Computed values

H in Cu containing 2000 ppm Y at 300 °C by PBE with harmonic transition-state theory and trapping -> log10 of the permeability in mol/(m s Pa^½) -13.96
SnGeSeS in P2₁/m by r²SCAN+rVV10 -> magnetic moment 0.00 μB/atom
Ca incorporated in a 10-nanometer Ga₁₉In₁₇N₃₆ film by HSE06 with charge correction, with the valence edge from PBE+U shifted to HSE06 -> level above the valence edge 0.5151 eV
BaZnSiO₄ (barium zinc orthosilicate) in P6₃ by r²SCAN -> formation energy -2.79 eV/atom
Dy₂NiCu₂Ge₅ in P4mm by r²SCAN -> volume 17.3 Å³/atom
ErCu2Ga2 in I4/mmm by r²SCAN -> formation energy -0.46 eV/atom
Br|Si3|H at +1% strain with 24×10¹² electrons per cm² by r²SCAN -> Stark shift of the gap 32 meV, gate voltage 1.66 V, capacitance-equivalent thickness 1.43 nm
KCd₄P₃ in R3̄m by HSE -> theoretical band gap 0.62 eV
BaGe₂H (112̄0) surface in P3m1 by r²SCAN+rVV10 -> surface energy 0.50 J/m2
ThRhP in I41md, (112) surface by r²SCAN (remark: on the Rh side of (112), nearest to Rh) -> energy of CH4's fragments side by side in r2SCAN -0.31 eV
MgZnSeS in P3m1 by r²SCAN+rVV10 -> magnetic moment 0.00 μB/atom
surface of H₂N–Si–Si–CN dimers strained by +1.5% by GGA-PBE -> strain and crowding energy -0.05 eV per dimer, ionisation energy 5.72 eV
L12 Pt₃Ga (211) surface by r²SCAN -> surface energy 1.78 J/m2
Gd₂CI₂ in P3̄m1 by r²SCAN+rVV10 -> formation energy -1.13 eV/atom
Hg2PtCl7 in P-1 by r²SCAN+rVV10 -> volume 25.1 Å³/atom
ThNI (thorium nitride iodide) in P4/nmm by rev-vdW-DF2 -> density 7.96 g/cm³, energy above competing phases -338 meV/atom
Tl(BF₄)F₂ in P2₁/c by HSE -> theoretical least direct gap 3.89 eV
CsNi₂Sb₂ in I4/mmm by r²SCAN -> magnetic moment 0.00 μB/atom
InPaO4 in P4/mmm by r²SCAN -> volume 12.4 Å³/atom
W₆Mo₂ReGa in P4/nmm by r²SCAN -> formation energy 0.00 eV/atom
Ti2TaNb in Immm, (112) surface by r²SCAN+rVV10 -> surface energy 2.34 J/m2
Ni₃GaBi₂ in R3̄m by r²SCAN -> shear modulus 42 GPa, Young's modulus 111 GPa
RhBO₃ in R3̄c, start: r²SCAN by G0W0@r²SCAN -> least direct gap by G0W0 from r2SCAN 2.81 eV, excess of the least direct gap over the band gap by G0W0 from r2SCAN 0.03 eV
ScAlCO in P6₃mc by r²SCAN+rVV10 -> volume 11.5 Å³/atom [lab value: ScAlCO (R-3m): volume 11.55 Å³/atom (293 K, diffraction)]
BeAu₂I₄ in I4₁/a by HSE -> theoretical least direct gap 2.78 eV
Be₂Al₂SnO₇ in R32 by r²SCAN+rVV10 -> density 3.41 g/cm³, energy above competing phases 237 meV/atom, cohesive energy 5.90 eV/atom
Li₂GeO₃ (lithium metagermanate) in Cmc2₁ by PBE0 -> volume 10.6 Å³/atom [lab value: volume 10.66 Å³/atom (diffraction)]
CuGaO2, doped with 10^18 cm⁻³ Mg, grown at 910 °C with anion share 0.7 and copper share 0.5 and 10^0 bar of hydrogen, annealed at 600 °C by r²SCAN (remark: hydrogen from H2 or its compound with the anion, whichever gives it the lower chemical potential; in holes, at the solubility limit) -> log10 of the doping limit per cm³ 21.27
Ba₃P₂ (tribarium diphosphide) in Pnma by r²SCAN+rVV10 -> formation energy -1.24 eV/atom [lab value: Ba3P2 (phase not stated): formation enthalpy -118 kcal/mol, or -1.02 eV/atom (298 K)]
KBePS₄ (110) surface in I4̄ by r²SCAN+rVV10 (remark: perhaps lowered by a distortion) -> surface energy 0.30 J/m2
WReSiB in Cmcm by r²SCAN -> magnetic moment 0.00 μB/atom
Sr2LuTaO6 in C2/m, (110) surface, against: SiC by HSE06, with the vacuum from r²SCAN -> ionisation energy by HSE06 5.88 eV, electron affinity by HSE06 0.48 eV